Computed values

At the DFT-r2SCAN level, CrTi3ZrN5 [No. 107] (remark: doubtful: it includes the strain energy of another functional's geometry) shows an energy of formation of -1.7 eV/atom.

According to MACE-MPA-0 (machine-learned potential), WTiSi2 [No. 26] (remark: doubtful: it relaxed to a cell whose proportions differ from the given one's by over 8%) has an energy of formation of -0.4 eV/atom.

According to rSCAN, InGaAl2O6 [No. 146] (remark: doubtful: it includes the strain energy of another functional's geometry) has an energy of formation of -2.6 eV/atom.

In the lab, Si3N4 (Fd-3m) shows a formation enthalpy of -776 kJ/mol (powder, oxide melt drop solution calorimetry). At the PET-OMAD-S (machine-learned potential) level, cubic Si3N4 shows an energy of formation of -1.2 eV/atom.

According to DFT-PBE, Co3Cd2C [No. 212] has an energy of formation of 0.5 eV/atom.

At the MACE-MPA-0 (machine-learned potential) level, Mg2Mn2SSeTe2 [No. 99] (remark: not the ground state; doubtful: it includes the strain energy of another functional's geometry) shows an energy of formation of -0.6 eV/atom.

At the DFT-PBEsol level, InNbO4 [No. 119] shows an energy of formation of -2.2 eV/atom.

According to DFT-r2SCAN, Ir5NiGe3Si3 [No. 44] (remark: doubtful: it includes the strain energy of another functional's geometry) has an energy of formation of -0.2 eV/atom.